DFT results

## ZnNiP (F-43m)
DFT-PBEsol results
bulk modulus: 139 GPa

## SrRuIrSe6 (P312)
DFT-PBEsol results
bulk modulus: 74 GPa

## InAlPBi (Pmc21, orthorhombic)
PET-OMat-S (machine-learned potential) results
bulk modulus: 46 GPa

## YNiSb (P63/mmc, hexagonal)
hybrid DFT (HSE06) results
bulk modulus: 97 GPa

## HfPb2GeO8 (Immm)
DFT-PBEsol results
bulk modulus: 170 GPa

## SrO (strontium oxide) (P63/mmc, hexagonal)
DFT-PBEsol results
bulk modulus: 76 GPa
observed: SrO (Fm-3m): bulk modulus 91 GPa (powder, high-pressure X-ray diffraction)

## Cd2Hg2SSe2Te (Amm2)
DFT (r2SCAN) results
bulk modulus: 49 GPa

## InAlSb2 (P3m1)
PET-OMAD-S (machine-learned potential) results
bulk modulus: 46 GPa

## CsRbLi4F6 (Cmmm, orthorhombic)
PET-MAD-S 1.6 (machine-learned potential) results
bulk modulus: 50 GPa

## Zr3V3N4 (R32, rhombohedral)
DFT-PBEsol results
bulk modulus: 244 GPa

## MoNiGe (Pnma, orthorhombic)
DFT-PBEsol results
bulk modulus: 226 GPa

## Cs2RbNbSe3Te (Cm, monoclinic)
MACE-MPA-0 (machine-learned potential) results
bulk modulus: 13 GPa

## CsNa2SbSe3S (Cm, monoclinic)
PET-OMat-S (machine-learned potential) results
bulk modulus: 16 GPa

## Al2Co3RhNi2 (Fmmm)
DFT-PBEsol results
bulk modulus: 198 GPa

## ordered In0.75Ga0.25P0.75Sb0.25 (Pmm2, orthorhombic)
DFT-PBEsol results
bulk modulus: 61 GPa

## Mg2YN (R-3m, rhombohedral)
PET-OMat-S (machine-learned potential) results
bulk modulus: 52 GPa